DFT results

When CuNaH2Se2 [Pccm] (at the lattice parameters of NaCuH2S2) is calculated with HSE06 hybrid DFT, the calculated minimum direct band gap is 2.627 eV.

We ran AM05 on Cu2Na [Fd-3m] and found that its density of states N(E) averaged over approximately E_F ± 0.2 eV is 0.277 states/eV per atom, its polycrystalline shear modulus in the Voigt-Reuss-Hill approximation is 36.74 GPa, its Hill-averaged Young's modulus is 93.14 GPa, its elastic stiffness constant C11 is 109.9 GPa, its elastic stiffness constant C12 is 45.19 GPa and its elastic stiffness constant C44 is 40.01 GPa.

We ran DFT (PBEsol) on ordered Ga0.75Al0.25P [Cm] and found that its V/N is 20.2 Å³/atom.

When Nb (niobium) is calculated with DFT (PBEsol), the B_0 is 181 GPa. Experimentally, Nb (Im-3m) has a bulk modulus of 170.3 GPa (bcc, polycrystal, 298 K).

We ran vdW-DF-cx on Sn6CuAg5 [P-3m1] (ε_biax = -1.5% in the (0001) plane, all other strains zero) and found that its density of states N(E) averaged over approximately E_F ± 0.4 eV is 0.348 states/eV per atom and its ⟨σ_∥⟩ (tension positive) is -2.724 GPa.

We ran revPBE on rock-salt lead sulfide (uniaxial ε_[001] = +2.4%, ε_⊥ = 0) and found that its energy relative to the unstrained structure is 5.508 meV/atom and its uniaxial stress (tension positive) is 2.435 GPa.

We ran SevenNet-l3i5 (machine-learned potential) on HfGeO4 [I-4m2] and found that its min. optical phonon freq. at Γ (imag. as negative) is 126.2 cm-1.

When Cd5S4Se [Cm] (+3% biaxial strain in the (010) plane, other dimensions held) is calculated with PBE0@PBE, the calculated minimum direct band gap is 2.193 eV.

We ran LDA (VWN) on ordered Al0.25In0.75P [P-43m] and found that its conduction-band effective mass is 0.11 m_e.

When ordered Sn0.5Ge0.5O2 [Pmn21] (uniaxial [100] strain of -2%) is calculated with rigid-ion Morse (force field), the V/N is 10.5 Å³/atom.

When an atomically thin sheet of SnZrS4 is calculated with HSE06 hybrid DFT, the calculated minimum direct band gap is 1.856 eV.

When GaP (gallium phosphide) [P-6m2] is calculated with r2SCAN meta-GGA, the V/N is 17.4 Å³/atom. Experimentally, GaP (F-43m) has a volume of 20.24 Å³/atom (diffraction).

When rhombohedral bismuth [R-3m] (-1.5% equibiaxial strain in (0001)) is calculated with r2SCAN meta-GGA, the min. optical phonon freq. at Γ (imag. as negative) is 95.19 cm-1.

When GaN (gallium nitride) is calculated with MACE-MPA-0 (machine-learned potential), the B_0 is 155 GPa. In the lab, it shows a bulk modulus of 187 GPa (wurtzite, bulk material, high-pressure X-ray diffraction).

When AuPt [P4/mmm] is calculated with PET-OMAD-S (machine-learned potential), the polycrystalline shear modulus in the Voigt-Reuss-Hill approximation is 33.37 GPa, the Hill-averaged Young's modulus is 95.26 GPa, the elastic stiffness constant C11 is 285.1 GPa, the elastic stiffness constant C12 is 168.0 GPa, the elastic stiffness constant C13 is 203.8 GPa and the elastic stiffness constant C33 is 241.8 GPa.

When Sc2Te3 (scandium(III) telluride) [R-3m] is calculated with DFT-LDA, the V/N is 27.7 Å³/atom. In experiments on Sc2Te3 (Fddd), the volume is 29.41 Å³/atom (298 K, diffraction).

We ran DFT (PBE) on ordered Hf0.75Ti0.25S2 [Pmm2] and found that its polycrystalline shear wave velocity is 1.514 km s⁻¹ and its Debye temperature (elastic) is 167.4 K.

We ran DFT-LDA on ordered Hf0.375Zr0.625N [P-6m2] (uniaxial [0001] strain of +1.5%) and found that its V/N is 11.5 Å³/atom.

We ran r2SCAN+D3(BJ) on SnIn4Ag5 [Cm] and found that its density of states N(E) averaged over approximately E_F ± 0.2 eV is 0.319 states/eV per atom.

When tetragonal perovskite barium titanate (+0.5% equibiaxial strain in (100)) is calculated with WC, the calculated band gap is 1.75 eV. Experiment gives unstrained BaTiO3 (tetragonal, P4mm) a band gap of 3.3 eV.

We ran DFT (PBEsol) on Al4CuRh [I422] (uniaxial [001] strain of +1%) and found that its average Poisson strain is -0.268 %.

We ran MACE-MPA-0 (machine-learned potential) on Al3NPAs [P3m1] (uniaxial [0001] strain of +1.5%) and found that its V/N is 17.8 Å³/atom.

When MnCoP [P-62m] (P-62m starting geometry) is calculated with r2SCAN meta-GGA, the total magnetic moment per atom is 1.07 μB per atom. When MnCoP (Pnma) is measured, the saturation moment per atom is 1 μB (approximate).

We ran MACE-MPA-0 (machine-learned potential) on SnGe2S3 [P4/mmm] and found that its min. optical phonon freq. at Γ (imag. as negative) is -121.7 cm-1.

When an atomically thin sheet of AlTe (aluminum monotelluride) is calculated with DFT (PBEsol), the in-plane ⟨Y_2D⟩ is 21.58 N/m.

We ran PBE0@PBE on tetragonal platinum(II) sulfide (+1.5% equibiaxial strain in (001)) and found that its calculated minimum direct band gap is 2.445 eV. Measurements on unstrained PtS (tetragonal, B17, P42/mmc) find an optical gap of 0.8 eV (polycrystal).

We ran DFT (PBEsol) on PdSeS [P21/c] (ε_biax = -2.4% in the (010) plane, all other strains zero) and found that its calculated band gap is 0.17 eV. In the lab, unstrained PdSeS (PdS2 type) shows a band gap of 0.65 eV.

We ran DFT (PBE) on KSrHfBiO6 [F-43m] and found that its theoretical density is 6.943 g cm⁻³, its mean nearest-neighbor separation is 2.253 angstrom, its lattice parameter along the a axis is 8.358 angstrom and its average nearest-neighbor distance at the 6-coordinate Hf site is 2.073 angstrom.

We ran GFN1-xTB (tight binding) on ZrSi3C2Ge2 [R3m] (pressurized to 4 GPa) and found that its V/N is 16.6 Å³/atom.

When hexagonal diamond Sn [P63/mmc] is calculated with GFN1-xTB (tight binding), the min. optical phonon freq. at Γ (imag. as negative) is 22.14 cm-1.

We ran DFT-LDA on Ru2TiTa [P4/mmm] (+1.5% equibiaxial strain in (100)) and found that its density of states N(E) averaged over approximately E_F ± 0.2 eV is 0.793 states/eV per atom, its energy relative to the unstrained structure is 8.127 meV/atom and its ⟨σ_∥⟩ (tension positive) is 5.848 GPa.

We ran DFT (PBEsol) on Cd3SiO5 (tricadmium silicate) [P4/nmm] (+0.5% equibiaxial strain in (001)) (remark: doubtful) and found that its hole effective mass (harmonic mean over directions) is 1.125 m_e.